Within r2SCAN+rVV10, PbCd3O2(OH)4F2 [P2/m] is found to have an E_f of -1.4 eV atom⁻¹.

Within r2SCAN+rVV10, Ca5CAs2 [P-1, no. 2] is found to have a net spin moment of 0.0 μB per atom.

Within r2SCAN meta-GGA, germanium (Ge) [I4/mmm, no. 139] is found to have a density of 4.98 g/cm³, a cohesive energy per atom of 3.78 eV atom⁻¹ and an electronic DOS g(EF) of 0.014 per eV per atom. Experimentally, Ge (Fd-3m) has a cohesive energy of 372 kJ/mol (0 K). Experimentally, Ge (fcc, Fd-3m) has a density of 5.32 g/cm³ (293 K).

BaZnTi2N4 [P6122, no. 178] was studied in r2SCAN meta-GGA, where its calculated band gap equals 2.4 eV.

Rb2ScSbSe4 [R-3m, no. 166] was studied in vdW-DF3-opt2, where its net spin moment equals 0.0 μB per atom.

NbSiSb [P4/nmm] (no spin) was studied in r2SCAN+rVV10, where its average volume per atom equals 18 Å³ per atom.

MnBe2 [P63/mmc, no. 194] was studied in r2SCAN meta-GGA, where its B0 equals 104 GPa.

YRu2O5 [Pnma, no. 62] was studied in r2SCAN meta-GGA, where its net spin moment equals 0.0 μB per atom.

Ti6GaAl [Fm-3m, no. 225] was studied in r2SCAN meta-GGA, where its E_f equals -0.3 eV atom⁻¹.

Fe2ScO2F5 [P21/c] was studied in r2SCAN+U, where its net spin moment equals 0.0 μB per atom.

Zr2W2Mn3 [P6/mmm, no. 191] was studied in r2SCAN meta-GGA, where its E_f equals 0.0 eV atom⁻¹.

Sr2RhSe3F [P21/c] was studied in r2SCAN meta-GGA, where its density equals 5.34 g/cm³, its energy relative to competing phases equals 74 meV per atom and its cohesive energy per atom equals 4.54 eV atom⁻¹.

Within HSE06 hybrid DFT, Tl2TeO6 [Pbcn, no. 60] is found to have a calculated band gap of 0.8 eV.

Within r2SCAN+rVV10, NaInSe2 [R-3m, no. 166] is found to have a calculated min. direct gap of 1.73 eV.

Within r2SCAN meta-GGA, rubidium hexafluorogermanate (Rb2GeF6) [Immm, no. 71] is found to have a net spin moment of 0.0 μB per atom.

simple cubic bismuth (non-spin-polarized) was studied in r2SCAN+rVV10, where its average volume per atom equals 34 Å³ per atom. In the lab, Bi (R-3m) shows a volume of 35.07 Å³/atom (78 K, diffraction).

Within r2SCAN meta-GGA, In2SiO5 [C2/c, no. 15] is found to have a net spin moment of 0.0 μB per atom.

Within r2SCAN meta-GGA, Sc3ZrN [P63/mmc, no. 194] is found to have an energy relative to competing phases of 30 meV per atom, a cohesive energy per atom of 5.37 eV atom⁻¹ and an electronic DOS g(EF) of 0.66 per eV per atom.

FeAuSi2 [C2221, no. 20] was studied in r2SCAN meta-GGA, where its average volume per atom equals 15 Å³ per atom.

Fe3ReO8 [P1, no. 1] was studied in r2SCAN meta-GGA, where its E_f equals -1.5 eV atom⁻¹.

Within r2SCAN meta-GGA, HfFeGa [P-62m, no. 189] is found to have a net spin moment of 0.8 μB per atom.

Within r2SCAN+rVV10, Ta3Ir3Bi2 [P4/nmm, no. 129] is found to have a net spin moment of 0.0 μB per atom.

MnFeAl(101) [P4/mmm, no. 123] was studied in r2SCAN meta-GGA, where its surface energy γ equals 1.9 J/m².

FrNdMgPo3 [Cmcm, no. 63] was studied in r2SCAN+rVV10, where its rigidity modulus equals 12.1 GPa and its E-modulus equals 30 GPa.